Calculated properties

| Compound | Space group | Case | lab value | Method | Remark | Result |
|---|---|---|---|---|---|---|
| Co3 Fe2 Pd1 | P4mm | - | - | r2SCAN | without LO-TO splitting | highest zone-center phonon frequency 282 cm-1 |
| Ru1 V4 W1 | Cmmm | - | - | PBEsol | - | volume 13.3 Å³/atom |
| delafossite PdCoO<sub>2</sub> | R-3m | +1.2% shear strain between [11-20] and [1-100] | - | r2SCAN+rVV10 | - | density of states within about 0.2 eV of the Fermi level 0.123 states/eV per atom; energy relative to the unstrained cell 0.430 meV/atom; shear stress 1.197 GPa |
| Ta5 Zn1 | P-62m | - | - | PET-OMAD-S (machine-learned potential) | - | volume 17.4 Å³/atom |
| Te2 Zr1 | R-3m | +0.5% biaxial strain in the (0001) plane | - | BEEF-vdW | - | density of states within about 0.2 eV of the Fermi level 0.289 states/eV per atom; mean Fermi velocity 4.131 10⁵ m/s; energy relative to the unstrained cell 0.162 meV/atom; mean in-plane stress, positive in tension 0.295 GPa |
| Na1 Te3 V1 | C222<sub>1</sub> | - | - | PBEsol | - | formation energy -0.38 eV/atom |
| Se1 Zn1 | - | +1.5% uniaxial strain along [001] | unstrained Se1 Zn1 (F-43m): static permittivity = 9.2 (300 K) | PBEsol | doubtful | static dielectric constant 10.4 |
| TiV2Ir | P42/mmc | - | - | r2SCAN | - | resistivity from phonons at 300 K (in the basal plane) 33.72 μΩ cm; resistivity from phonons at 300 K (along c) 22.97 μΩ cm; electron-phonon coupling constant λ 0.403; electrons' mean free path at 300 K 4.415 nm |
| Ga1 N2 Sb1 Sc4 | P-6m2 | - | - | PET-OMat-S (machine-learned potential) | - | elastic constant C44 65.59 GPa; Poisson's ratio (Hill average) 0.244; longitudinal speed of sound in a polycrystal 6.222 km/s; transverse speed of sound in a polycrystal 3.621 km/s; elastic Debye temperature 469.6 K |
| Ir1 Na1 Te2 | P-3m1 | - | - | HSE06 | - | theoretical band gap 1.18 eV |
| Cr5 Cu1 | P2/m | - | - | HSE06 | - | theoretical band gap 0.00 eV |
| VMo2TaS8 | Pmm2 | +4.5% shear strain between [010] and [100] | - | r2SCAN+D3(BJ) | - | density of states within about 0.4 eV of the Fermi level 0.470 states/eV per atom; energy relative to the unstrained cell 1.295 meV/atom; shear stress 0.449 GPa |
| F6 Li1 Pt1 Rb1 | P312 | - | - | PBEsol | - | volume 16.6 Å³/atom |
| Co1 Ni3 Te8 | R-3 | - | - | PBEsol | - | longitudinal speed of sound in a polycrystal 4.408 km/s; transverse speed of sound in a polycrystal 2.435 km/s; elastic Debye temperature 294.4 K |
| In1 N1 Ti3 | Pm-3m | +4.5% uniaxial strain along [001] | unstrained In1 N1 Ti3 (cubic, Pm-3m): density = 6.15 g/cm³ (X-ray density) | r2SCAN | - | density 6.142 g/cm³; mean distance to the nearest neighbour 2.249 Å; shortest distance from In to its first shell of neighbours 2.903 Å; longest distance from In to its first shell of neighbours 2.998 Å; mean transverse strain -1.794 % |
| Ba2AuAl2 | R-3m | - | - | HSE06 | doubtful | density of states within about 0.2 eV of the Fermi level 0.720 states/eV per atom |
| Al1 Cu1 Ni1 | Cmcm | +2.4% biaxial strain in the (010) plane, other dimensions held | - | r2SCAN | - | theoretical band gap 0.00 eV |
| Ca1 In1 Mg1 Zn2 | I-4m2 | - | - | r2SCAN | - | formation energy -0.29 eV/atom |
| K2 Li1 Na1 S1 Se1 | Pmm2 | +0.5% biaxial strain in the (100) plane | - | PET-MAD-S 1.6+D3(BJ) (machine-learned potential) | - | energy relative to the unstrained cell 0.217 meV/atom; mean in-plane stress, positive in tension 0.280 GPa |
| Se1 Te5 Zr3 | P3m1 | +1.6% biaxial strain in the (0001) plane | - | mBEEF | - | theoretical band gap 0.00 eV |
| Ag1 Ta1 Zr1 | P4/nmm | - | - | PBEsol | without LO-TO splitting | highest zone-center phonon frequency 187 cm-1 |
| 2H-YCuO2 | P63/mmc | +2.4% shear strain between [11-20] and [1-100] | - | DD-r2SCANH+SOC | - | theoretical smallest direct gap 4.648 eV |
| Cu1 Ga1 Mg4 | I422 | - | - | LDA | - | theoretical band gap 0.00 eV |
| Cu2 In1 Rh1 | P4/mmm | - | - | PBEsol | - | elastic Debye temperature 362.8 K |
| Hf3CO2 | I4/mmm | on the lattice of Hf3CN2 | - | PBEsol | - | theoretical band gap 0.00 eV |
| Ca4 Mg1 S5 | Immm | - | - | PBEsol | doubtful | mean electron effective mass 0.41 m_e |
| LaNiAl4Ge2 | R-3m | - | - | AM05 | doubtful: it includes the strain energy of another functional's geometry | formation energy -0.48 eV/atom |
| Al2 Ga1 N4 Y1 | Pmm2 | - | - | BLYP | - | mean electron effective mass 0.60 m_e |
| As1 La2 Pt2 Sb1 | C2/m | - | - | optB86b-vdW | doubtful: it includes the strain energy of another functional's geometry | formation energy -1.24 eV/atom |
| delafossite AgInO<sub>2</sub> | - | +1% uniaxial strain along [11-20] | unstrained AgInO2 (R-3m): volume = 14.63 Å³/atom (diffraction) | r2SCAN | - | volume 14.9 Å³/atom |
| cubic BaFeO<sub>3</sub> | Pm-3m | +1.2% biaxial strain in the (111) plane | unstrained BaFeO3 (R3m): volume = 13.08 Å³/atom (293 K, diffraction) | PBEsol | - | volume 11.9 Å³/atom |
| Ni2 Si1 Zr2 | Immm | - | - | PET-OMat-S (machine-learned potential) | - | formation energy -0.67 eV/atom |